Computed values

cubic chromium(IV) oxide (space group Fm-3m, no. 225), on the lattice of WO2 / PET-OMat-S (machine-learned potential) (remark: without LO-TO splitting) / highest phonon wavenumber at q = 0 (without LO–TO splitting) 432 cm^-1 [lab value: unstrained CrO2 (P42/mnm): highest zone-centre phonon = 682 cm⁻¹ (polarized Raman spectroscopy)]
cubic AlLiCs2Cl6 (space group Fm-3m, no. 225) / LDA (remark: without LO-TO splitting) / highest phonon wavenumber at q = 0 (without LO–TO splitting) 352 cm^-1
cubic Al2CoRh (space group Fm-3m, no. 225) / LDA (remark: without LO-TO splitting) / highest phonon wavenumber at q = 0 (without LO–TO splitting) 357 cm^-1
orthorhombic ScBa2O3 (space group Immm, no. 71), -0.75% uniaxial strain along [001] / PBEsol (remark: without LO-TO splitting) / highest phonon wavenumber at q = 0 (without LO–TO splitting) 464 cm^-1
tetragonal PdTiZr (space group P4/nmm, no. 129), -1.6% biaxial strain in the (001) plane / PBEsol (remark: without LO-TO splitting) / highest phonon wavenumber at q = 0 (without LO–TO splitting) 297 cm^-1
hexagonal cesium orthoborate (space group P63/m, no. 176) / MACE-MPA-0+D3(BJ) (machine-learned potential) (remark: without LO-TO splitting) / highest phonon wavenumber at q = 0 (without LO–TO splitting) 1118 cm^-1
CuNiSb (space group F-43m) / PBEsol (remark: without LO-TO splitting) / highest phonon wavenumber at q = 0 (without LO–TO splitting) 245 cm^-1
TaTi2SiC4 (space group P3m1) / r2SCAN (remark: without LO-TO splitting) / highest phonon wavenumber at q = 0 (without LO–TO splitting) 770 cm^-1